Zn2PBr, sheet, two layers, parallel, Br over Zn / PET-OMat-S+D3(BJ) (machine-learned potential) / bilayer E_bind per unit area 0.278 J m⁻²
In2SeS, two-dimensional (2D) nanosheet / r2SCAN+D3(BJ) / calculated smallest direct gap 2.223 eV
ScBiSe2Te, two-dimensional (2D) nanosheet / r2SCAN (remark: doubtful) / EA 4.85 eV
MoSSe, two-dimensional (2D) nanosheet, two monolayers in the same orientation, selenium above molybdenum / PBEsol / calculated smallest direct gap 0.954 eV
CrNF (Cmmm) / PBEsol / DOS within ~0.4 eV of EF 0.390 states/eV per atom / spin polarisation near the Fermi level 76.05 % / maximum local spin moment 2.014 μB
CoNiGeSi (Pm, No. 6) / vdW-DF-C09 / DOS within ~0.4 eV of EF 0.386 states/eV per atom
HfScN2 (P4/nmm, No. 129), periodic 2/2 multilayer / PBE / DOS within ~0.4 eV of EF 0.226 states/eV per atom / G_Hill 167.5 GPa / Young's modulus (Voigt–Reuss–Hill average) 404.6 GPa / polycrystalline Poisson's ratio ν (Hill average) 0.208 / longitudinal sound velocity vl (polycrystalline) 7.102 km/s / polycrystalline shear wave velocity 4.313 km/s
InSbSeTe2, two-dimensional (2D) nanosheet, bilayer, parallel stacking, Te over Te / PBE+D3(BJ) / lattice parameter along the a axis 4.168 Å / avg. NN distance rNN 2.929 Å / distance between the outermost atomic planes 17.43 Å / spacing d between monolayer centers in the bilayer 10.60 Å
Zn2TeSe (P3m1, No. 156) / PET-MAD-S 1.6 (machine-learned potential) / heat of formation -0.70 eV/atom
HfVO4 (Cmmm, No. 65), periodic 1/1 multilayer / LDA+U / net magnetic moment μ 0.17 Bohr magnetons per atom
HfZrCN (Pm), 2 + 2 superlattice / PBEsol (remark: doubtful: the k-mesh, or the interpolation on it, may be too coarse) / DOS within ~0.4 eV of EF 0.266 states/eV per atom
PtSe2, sheet / r2SCAN+rVV10 / calculated smallest direct gap 1.807 eV
Li2TaNbO6 (R3, No. 146), periodic 1/1 multilayer / PBE (remark: doubtful) / CBM effective mass 1.24 mₑ
Na2O (Pn-3m) / PBEsol / volume per atom 20.9 Å³/atom; vs experiment: Na2O (Fm-3m): volume = 14.25 Å³/atom (diffraction)
WS2, sheet, two layers, parallel, S over W / PBE+D3(BJ) (remark: doubtful) / valence band maximum below the vacuum level 5.29 eV
InSe, sheet, two layers, turned 180°, Se over Se / PET-MAD-S 1.6+D3(BJ) (machine-learned potential) / bilayer E_bind per unit area 0.167 J m⁻²
B1 HfN / SevenNet-l3i5 (machine-learned potential) / G_Hill 117.9 GPa / Young's modulus (Voigt–Reuss–Hill average) 307.2 GPa / C11 487.9 GPa / C12 145.3 GPa / C44 91.47 GPa / polycrystalline Poisson's ratio ν (Hill average) 0.303; vs experiment: shear modulus = 202 GPa (cubic), Young's modulus = 498 GPa (rock salt, orientation average from single-crystal elastic constants), C11 = 679 GPa (295 K, neutron scattering), C12 = 119 GPa (295 K, neutron scattering), C44 = 150 GPa (rock salt), Poisson's ratio = 0.25 (cubic)
K2Cu2MnCdS4 (P-4m2, No. 115), periodic 2/2 multilayer / PBEsol / volume per atom 20.6 Å³/atom
Sc2SeTe2, two-dimensional (2D) nanosheet, two monolayers in the same orientation, tellurium above scandium / PBE+D3(BJ) / calculated smallest direct gap 1.043 eV
CdMg3Se2S2 (Cm, No. 8), periodic 1/1 multilayer / PET-MAD-S 1.6+D3(BJ) (machine-learned potential) / Debye temperature ΘD from the average sound velocity 265.1 K
chalcopyrite AgAlS2 / PBEsol / lattice parameter along the a axis 5.627 Å / unit-cell edge length c 10.45 Å / D_calc 3.995 g/cm^3 / avg. NN distance rNN 2.324 Å / average bond length from S to its 4 closest atoms 2.386 Å; vs experiment: a = 5.695, c = 10.26 Å (diffraction), density = 3.94 g/cm³ (chalcopyrite)
SnPtS4 (C2/m, No. 12) / PBEsol (remark: doubtful: it includes the strain energy of another functional's geometry) / heat of formation -0.45 eV/atom
zinc blende SiGe, periodic 1/1 multilayer / PBEsol / volume per atom 21.2 Å³/atom
SiC (P-6m2) / LDA / volume per atom 13.3 Å³/atom; vs experiment: SiC (R3m): volume = 10.33 Å³/atom (diffraction)